1. antifluorite disodium sulfide: DFT-LDA a-axis length 6.384 Å [experiment: a = 6.539 Å (antifluorite)]
2. CdI2-type iron diiodide: vdW-DF-cx a-axis length 3.925 Å, c-axis length 6.602 Å [experiment: a = 4.04, c = 6.75 Å (CdI2 type)]
3. cubic elemental chromium (Im$\bar{3}$m): rVV10 a-axis length 2.870 Å [experiment: a = 2.88 Å (bcc, 298 K)]
4. CuAl2-type Zr$_2$Ni: B3LYP a-axis length 6.493 Å, c-axis length 5.349 Å [experiment: a = 6.483, c = 5.267 Å (CuAl2 (C16) type, 298 K)]
5. rock salt cadmium monoxide: r2SCAN meta-GGA a-axis length 4.708 Å [experiment: a = 4.695 Å (cubic)]
6. cubic strontium difluoride (Fm$\bar{3}$m): BEEF-vdW a-axis length 5.923 Å [experiment: a = 5.8 Å (300 K)]
7. orthorhombic disodium metasilicate (Cmc2$_1$): vdW-DF-cx a-axis length 10.609 Å, b lattice parameter 6.125 Å, c-axis length 4.844 Å [experiment: a = 10.43, b = 6.02, c = 4.81 Å (diffraction, on the paper's own axes)]
8. orthorhombic SrSn$_2$Se$_4$ (Fdd2): r2SCAN+rVV10 (remark: it relaxed far from the starting structure) a-axis length 21.085 Å, b lattice parameter 21.079 Å, c-axis length 15.098 Å [experiment: a = 21.892, b = 21.893, c = 13.547 Å (293 K, diffraction, on the paper's own axes)]
9. orthorhombic LaInO3 (Pnma): rev-vdW-DF2 a-axis length 5.980 Å, b lattice parameter 8.263 Å, c-axis length 5.736 Å [experiment: a = 5.933, b = 8.22, c = 5.712 Å (powder XRD, on the paper's own axes)]
10. NaCl-type ytterbium(II) telluride: DFT-LDA a-axis length 6.073 Å [experiment: a = 6.353 Å (NaCl type)]
11. orthorhombic dicobalt silicide (Pnma): B3LYP a-axis length 4.939 Å, b lattice parameter 3.773 Å, c-axis length 7.203 Å [experiment: a = 4.906, b = 3.729, c = 7.09 Å (powder, Guinier X-ray diffraction, on the paper's own axes)]
12. rhombohedral Li$_3$Al$_2$ (R$\bar{3}$m): r2SCAN+D4 a-axis length 4.438 Å, c-axis length 14.090 Å [experiment: a = 4.508, c = 14.259 Å]
13. half-Heusler ErPdSb: r2SCAN+D3 a-axis length 6.482 Å [experiment: a = 6.472 Å (single crystal, single-crystal X-ray diffraction)]
14. orthorhombic perovskite silver metaniobate (Pbcm): DFT-LDA a-axis length 5.445 Å, b lattice parameter 5.538 Å, c-axis length 15.385 Å [experiment: a = 5.546, b = 5.603, c = 15.636 Å (292 K, diffraction, on the paper's own axes)]
15. monoclinic CeMoO$_4$Cl (Pc): vdW-DF3-opt2 a-axis length 9.606 Å, b lattice parameter 5.848 Å, c-axis length 7.578 Å, interaxial angle β 90.12 deg
16. orthorhombic mercury dichloride (Pnma): RPBE (remark: it relaxed far from the starting structure) a-axis length 14.631 Å, b lattice parameter 7.769 Å, c-axis length 5.133 Å [experiment: a = 12.735, b = 5.963, c = 4.325 Å (diffraction, on the paper's own axes)]